Computed values

| Crystal | Symmetry | Case | experiment | Functional | Remark | Result |
|---|---|---|---|---|---|---|
| MnZr3O8 | R-3m | on the lattice of MnRh3O8 | - | rev-vdW-DF2 | - | optical absorption threshold at 10 per micron 2.719 eV; optical reflectance for 589 nm light 21.58 %; n(589 nm) 2.735; extinction coefficient k at 589 nm 0.020; n(193 nm) 2.013; extinction coefficient k at 193 nm 1.087 |
| Li2CsAsI6 | R-3, no. 148 | - | - | DFT (r2SCAN) | doubtful | electron band mass 1.48 m0 |
| HoAl2 | Fd-3m, no. 227 | - | ordered moment = 8.6 μB (for Ho, polarized neutron diffraction) | DFT-LDA | not the ground state | average DOS within approximately ±0.2 eV of the Fermi level 5.355 states/eV per atom; spin polarization ratio near the Fermi energy -88.55 %; max. atomic spin moment m_s 3.562 μ_B |
| V3S5Se | P3m1, no. 156 | - | - | r²SCAN+D3(BJ) | - | volume per atom 17.7 Å³/atom |
| RuNiPtTi | F-43m, no. 216 | - | - | MACE-MPA-0 (machine-learned potential) | - | volume per atom 14.0 Å³/atom |
| Mg3Pt2Sn4 | C2/m, no. 12 | - | - | BEEF-vdW | - | volume per atom 22.1 Å³/atom |
| Mg2VO3 | Immm, no. 71 | - | - | PBEsol+DMFT | - | maximum long-time d-shell magnetic moment in the paramagnetic phase 2.905 μ_B; instantaneous d-shell moment (maximum over sites) 2.982 μ_B |
| OsRhPtNi | Pmmm | +1.2% biaxial strain in the (010) plane | - | DFT (r2SCAN) | - | maximum first-shell bond length around nickel 2.703 angstrom; strain along the (010) plane normal -1.145 % |
| IrNi3Ag6Al2 | P3m1, no. 156 | - | - | DFT (PBEsol) | - | volume per atom 14.5 Å³/atom |
| ordered In0.25Al0.75P | Amm2, no. 38 | +2% biaxial (100) strain at constant perpendicular cell length | - | hybrid DFT (HSE06) | - | calculated E_gap 2.06 eV |
| MnAuIn | I4mm, no. 107 | - | - | rMS-RPBEl | - | magnetic moment 1.31 Bohr magnetons per atom |
| Ta2Pt | I4/mcm, no. 140 | - | - | DFT-LDA | - | average DOS within approximately ±0.2 eV of the Fermi level 0.743 states/eV per atom |